DFT results

| compound | space group | system | functional | remark | result | experimental value |
|---|---|---|---|---|---|---|
| cubic Cd<sub>3</sub>SnSe<sub>4</sub> | Pm-3m | - | DFT-LDA | - | atomic volume 22 A^3/atom | - |
| orthorhombic Sr<sub>2</sub>TaNO<sub>3</sub> | Cmcm | -1.2% (010) biaxial strain | r2SCAN meta-GGA | - | a-axis length 12.35 Å; unit cell dimension b 5.831 Å; c lattice constant 5.650 Å; volumetric mass density 6.826 g/cm^3; average nearest-neighbor distance ⟨d<sub>NN</sub>⟩ 2.125 Å; shortest center-to-vertex distance in the Sr coordination polyhedron 2.418 Å | - |
| RbKO2 | C2/c | - | SCAN+rVV10 | - | atomic volume 20 A^3/atom | - |
| monoclinic SnTiMoS<sub>5</sub>Se | Cm | - | r2SCAN+rVV10 | - | electronic density of states near the Fermi level (within about 0.4 eV) 0.437 states/eV per atom; highest phonon frequency at q = 0 for the cell used in the calculation 374.6 cm⁻¹ | - |
| tetragonal Hf<sub>2</sub>MoNi | P4/mmm | - | DFT-LDA | doubtful: differences from other cells or methods may come from unequal k-meshes, smearings or other settings; without LO-TO splitting | maximum zone-center phonon frequency (no LO-TO splitting) 205 cm⁻¹ | - |
| monoclinic KZnSO<sub>4</sub>F | C2/c | - | evGW@r2SCAN | - | calculated band-gap energy 8.2 eV | - |
| monoclinic Zr<sub>5</sub>Te | C2/m | - | SOGGA | doubtful: it relaxed to a cell whose proportions differ from the given one's by over 8% | enthalpy of formation -0.3 eV atom⁻¹ | - |
| RbKH2Cl4 | I422 | - | DFT-LDA | - | atomic volume 23 A^3/atom | - |
| orthorhombic CoGe<sub>2</sub> | Cmce | -0.75% (001) biaxial strain | r2SCAN meta-GGA | - | lowest optical phonon frequency at Γ (imaginary shown as negative) 119.1 cm⁻¹ | - |
| trigonal MgCdSSe | P3m1 | +2% (0001) biaxial strain | evGW0@r2SCAN | - | calculated band-gap energy 2.6 eV | - |
| BaPdNiGa | R3m | - | DFT-LDA | - | electronic density of states near the Fermi level (within about 0.2 eV) 0.499 states/eV per atom; mean carrier speed at the Fermi energy 4.449 10⁵ m/s | - |
| 2H delafossite AgAlO<sub>2</sub> | - | +1% uniaxial deformation along [0001] | MS-PBEl | - | atomic volume 11 A^3/atom | unstrained AgAlO2 (P63/mmc): volume = 11.09 Å³/atom (diffraction) |